Computed values

Compound & Symmetry & experiment & Method & Remark & Result \\
\hline
rhombohedral ordered SmMg1.5Hg0.5 & R-3m, #166 & - & r2SCAN & - & density 6.34 g cm⁻³; formation energy with respect to competing phases 41 meV/atom; D(E_F) 0.82 per eV per atom \\
tetragonal K2PdF4 (potassium tetrafluoropalladate(II)) & P4/mmm, #123 & - & r2SCAN & - & cell volume per atom 18 Å3/atom \\
orthorhombic Co3Ga2SiZr3 & Amm2, #38 & - & PBE & - & net magnetic moment μ 0.0 μ_B/atom \\
hexagonal C2FeN4Ni & P-6m2, #187 & - & r²SCAN+rVV10 & - & ΔH_f 0.0 eV per atom \\
tetragonal BaTe2 (barium ditelluride) & I4/mmm, #139 & - & PBE & - & density 5.03 g cm⁻³; formation energy with respect to competing phases 95 meV/atom; atomization energy per atom 3.36 eV per atom \\
cubic KNbF6 (potassium hexafluoroniobate(V)) & Fm-3m, #225 & - & PBE & - & density 2.08 g cm⁻³; formation energy with respect to competing phases -65 meV/atom; atomization energy per atom 5.04 eV per atom \\
Li2NiAlO4 & C2/c & - & r²SCAN+U & - & calculated min. direct gap 0.95 eV \\
Chevrel-phase Mo6S8Sr & - & volume 18.84 Å³/atom (diffraction) & r2SCAN & - & cell volume per atom 19 Å3/atom \\
tetragonal Ca2Cl4Cu3O2 & I4/mmm, #139 & - & r²SCAN+rVV10 & - & net magnetic moment μ 0.0 μ_B/atom \\
tetragonal B4C4EuTh & P4/m, #83 & - & r2SCAN & - & density 7.08 g cm⁻³; formation energy with respect to competing phases 0 meV/atom; atomization energy per atom 6.80 eV per atom; D(E_F) 0.25 per eV per atom \\
Th3P4-type Gd3S4 & - & - & r2SCAN & - & cell volume per atom 21 Å3/atom \\
Na2TiO2 & P-3m1 & - & r2SCAN & - & density 3.00 g cm⁻³; atomization energy per atom 4.58 eV per atom; D(E_F) 0.336 per eV per atom \\
rhombohedral BaCsF3 & R-3, #148 & - & r2SCAN & - & net magnetic moment μ 0.0 μ_B/atom \\
orthorhombic IrMgZn & Pnma, #62 & - & r2SCAN & - & density 10.47 g cm⁻³; formation energy with respect to competing phases 56 meV/atom; atomization energy per atom 3.76 eV per atom; D(E_F) 0.26 per eV per atom \\
monoclinic CaGdAlO4 (calcium gadolinium aluminum oxide) & C2/m, #12 & CaGdAlO4 (I4/mmm): band gap 4.5 eV (single crystal) & PBE & - & calculated band gap 2.9 eV \\
Li8SnSi & P4/m & - & PBEsol & - & ΔH_f -0.3 eV per atom \\
orthorhombic Au2Ca6Pb & Immm, #71 & - & r2SCAN & - & cell volume per atom 31 Å3/atom \\
trigonal EuIn2 & P-3m1, #164 & - & PBE & - & net magnetic moment μ 2.4 μ_B/atom \\
hexagonal ordered Cs0.75Rb0.25Te & P-6m2, #187 & - & HSE06 & - & calculated band gap 1.7 eV \\
TiI2F2 & I4/mmm & - & r²SCAN+D4 & - & cell volume per atom 26 Å3/atom \\
orthorhombic Al2Mg2O5 & Pna2_1, #33 & - & r2SCAN & - & net magnetic moment μ 0.0 μ_B/atom \\
trigonal ordered CdI0.5Cl1.5 & P-3m1, #164 & - & HSEsol & - & cell volume per atom 30 Å3/atom \\
monoclinic ordered HfI1.5Br0.5 & P2_1/m, #11 & - & r²SCAN+rVV10 & - & density 7.57 g cm⁻³; formation energy with respect to competing phases 92 meV/atom; atomization energy per atom 4.15 eV per atom \\
Lu2Fe3Si & P63/mmc & - & PBE & - & largest site-resolved magnetic moment 1.82 Bohr magnetons; saturation magnetization 0.00 T; magnitude of the spin polarization at the Fermi level 0.0 %; ferromagnetic stabilization energy relative to the lowest competing magnetic order -26 meV per magnetic atom \\
monoclinic K2CuF4 (potassium tetrafluorocuprate(II)) & P2_1/c, #14 & - & r2SCAN & the magnetic order is undecided & net magnetic moment μ 0.1 μ_B/atom \\
zinc blende magnesium monosulfide & - & MgS (Fm-3m): density 2.68 g/cm³ (pycnometry), cohesive energy 4 eV per atom (from formation heats) & r2SCAN & - & density 2.06 g cm⁻³; atomization energy per atom 3.98 eV per atom \\
SrRh4Si4 & P42/nmc & - & r2SCAN & - & density 7.11 g cm⁻³; formation energy with respect to competing phases 96 meV/atom; atomization energy per atom 5.52 eV per atom; D(E_F) 0.43 per eV per atom \\
tetragonal CrO2Rb & I-42d, #122 & - & r2SCAN & - & ΔH_f -1.9 eV per atom \\
Ca2EuB6 & P6/mmm & - & r2SCAN & - & density 4.41 g cm⁻³; formation energy with respect to competing phases 231 meV/atom; atomization energy per atom 5.03 eV per atom; D(E_F) 0.45 per eV per atom \\
tetragonal Al3CuMn4 & I4/mmm, #139 & - & r2SCAN & - & cell volume per atom 13 Å3/atom \\
CuPd2Cl6 & C2/m & - & r²SCAN+rVV10 & - & cell volume per atom 23 Å3/atom \\
orthorhombic BaMn2O3 & Immm, #71 & - & spin-polarised G0W0@HSE06 & - & HSE06+G0W0 offset of the lowest empty d level above the conduction band minimum 1.64 eV \\